{"compound": "Ni2AuIn2", "space_group": "P3m1", "method": "PBEsol", "intrinsic resistivity at 300 K [μΩ cm]": 10}
{"compound": "Nb2Ti2CN", "space_group": "Pm", "method": "r2SCAN", "intrinsic resistivity at 300 K [μΩ cm]": 59}
{"compound": "Ni2In", "space_group": "Fd-3m", "method": "r2SCAN", "remark": "doubtful", "intrinsic resistivity at 300 K [μΩ cm]": 31}
{"compound": "YTi2Al4", "space_group": "I4/mmm", "method": "r2SCAN", "intrinsic resistivity at 300 K [μΩ cm]": 37}
{"compound": "ZrHfIr6", "space_group": "P4/mmm", "method": "r2SCAN", "intrinsic resistivity at 300 K [μΩ cm]": 11}
{"compound": "ZrZnInAl", "space_group": "Pmmm", "method": "PBEsol", "intrinsic resistivity at 300 K [μΩ cm]": 8}
{"compound": "TiNbMoSi", "space_group": "P4mm", "system": "on the lattice of TiNbMoGa", "method": "PBEsol", "intrinsic resistivity at 300 K [μΩ cm]": 38}
{"compound": "SrZrPt2Zn2", "space_group": "P-3m1", "method": "PBEsol", "intrinsic resistivity at 300 K [μΩ cm]": 37}
{"compound": "Cu5Mg", "space_group": "R32", "method": "r2SCAN", "intrinsic resistivity at 300 K [μΩ cm]": 4}
{"compound": "NbMoSi2", "space_group": "Imm2", "method": "PBEsol", "intrinsic resistivity at 300 K [μΩ cm]": 41}
{"compound": "WNbMo3", "space_group": "R3m", "method": "PBEsol", "intrinsic resistivity at 300 K [μΩ cm]": 5}
{"compound": "PtZnAg2", "space_group": "P-6m2", "method": "PBEsol", "intrinsic resistivity at 300 K [μΩ cm]": 5}
{"compound": "YAlGe", "space_group": "P-6m2", "method": "PBEsol", "intrinsic resistivity at 300 K [μΩ cm]": 32}
{"compound": "BaCuGe2", "space_group": "R-3m", "method": "PBEsol", "intrinsic resistivity at 300 K [μΩ cm]": 25}
{"compound": "HfZrCdAg", "space_group": "P4mm", "method": "PBEsol", "intrinsic resistivity at 300 K [μΩ cm]": 20}
{"compound": "NbSiAs", "space_group": "P4/nmm", "system": "(110) biaxial strain, ε∥ = -3%, ε⊥ = 0", "method": "r2SCAN", "intrinsic resistivity at 300 K [μΩ cm]": 31, "lab value": "unstrained NbSiAs (P4/nmm): resistivity 410 μΩ cm (300 K)"}
{"compound": "Zr3Al", "space_group": "Pmmn", "system": "with the lattice vectors of Zr3Sn", "method": "r2SCAN", "intrinsic resistivity at 300 K [μΩ cm]": 119, "lab value": "unstrained Zr3Al (Pm-3m): resistivity 93 μΩ cm (293 K)"}
{"compound": "Nb4InAlC2", "space_group": "P-6m2", "method": "PBEsol", "intrinsic resistivity at 300 K [μΩ cm]": 20}
{"compound": "HfTaTi2N4", "space_group": "Pmm2", "system": "with the lattice vectors of HfZrTi2N4", "method": "r2SCAN", "intrinsic resistivity at 300 K [μΩ cm]": 33}
{"compound": "Ti3VC2N2", "space_group": "P4mm", "method": "r2SCAN", "remark": "doubtful", "intrinsic resistivity at 300 K [μΩ cm]": 91}
{"compound": "MoRh5", "space_group": "P-62m", "system": "with the lattice vectors of MoPd5", "method": "PBEsol", "intrinsic resistivity at 300 K [μΩ cm]": 20}
{"compound": "Cu3Zn", "space_group": "P63/mmc", "method": "r2SCAN", "intrinsic resistivity at 300 K [μΩ cm]": 3}
{"compound": "ZrPtZn2", "space_group": "Cmcm", "method": "PBEsol", "intrinsic resistivity at 300 K [μΩ cm]": 35}
{"compound": "Ba2Zn2SiAl", "space_group": "P-6m2", "method": "PBEsol", "intrinsic resistivity at 300 K [μΩ cm]": 53}
{"compound": "Ca2PdPt", "space_group": "Fm-3m", "method": "r2SCAN", "intrinsic resistivity at 300 K [μΩ cm]": 9}
{"compound": "NbWSi", "space_group": "Fmmm", "method": "PBEsol", "intrinsic resistivity at 300 K [μΩ cm]": 42}
{"compound": "PdNi2Al3", "space_group": "P4/mmm", "method": "PBEsol", "intrinsic resistivity at 300 K [μΩ cm]": 8}
{"compound": "TaNb2W3C3", "space_group": "P3m1", "method": "PBEsol", "intrinsic resistivity at 300 K [μΩ cm]": 16}
{"compound": "HfZrSiP", "space_group": "R3m", "system": "with the lattice vectors of HfZrAsP", "method": "PBEsol", "intrinsic resistivity at 300 K [μΩ cm]": 83}
{"compound": "TaNbAu2", "space_group": "P4/mmm", "system": "on the lattice of TaNbPd2", "method": "r2SCAN", "intrinsic resistivity at 300 K [μΩ cm]": 12}
{"compound": "Ca3PdAl3Ge2", "space_group": "P-62m", "method": "r2SCAN", "intrinsic resistivity at 300 K [μΩ cm]": 34}
{"compound": "VWRh6", "space_group": "P4/mmm", "method": "r2SCAN", "intrinsic resistivity at 300 K [μΩ cm]": 11}